First-principles data

- rhombohedral BrKO3 in R3m, #160, +1.6% [1-100] uniaxial strain: GGA-PBEsol calculated energy gap 3.74 eV
- GaAlN2 in R3m, +1.5% uniaxial strain along [11-20]: PBE0@PBE calculated energy gap 4.56 eV
- orthorhombic O6SnTi2 in C222, #21: mBJ calculated energy gap 4.56 eV
- GaN (gallium(III) nitride), +2% strain along [0001], no Poisson relaxation: r2SCAN+D3(BJ) calculated energy gap 2.29 eV [experiment: unstrained GaN (wurtzite, P63mc): band gap 3.51 eV (2 K)]
- orthorhombic Cs2MnSe2 in Ibam, #72: r2SCANh calculated energy gap 2.78 eV
- orthorhombic CoO2SY in Pmm2, #25, under 4.5 GPa: DFT-LDA calculated energy gap 0.00 eV
- Br4ClGe4N, free-standing 2D crystal: HSE06@PBE calculated energy gap 3.00 eV
- B2 HgLi, +0.75% [110] uniaxial strain: GGA-PBE calculated energy gap 0.00 eV
- Fe3Co2Ni in P4/mmm, -2.4% biaxial strain in the (001) plane: r2SCAN meta-GGA calculated energy gap 0.00 eV
- rhombohedral IrLi2O6Re in R-3, #148: GGA-PBEsol calculated energy gap 0.17 eV
- BiCl3 (bismuth trichloride), free-standing 2D crystal: PBEsol+D3(BJ) calculated energy gap 3.36 eV
- N-phase sodium niobium oxide: HSE06@PBE calculated energy gap 4.70 eV [experiment: NaNbO3 (perovskite, Pbcm): band gap 3.3 eV]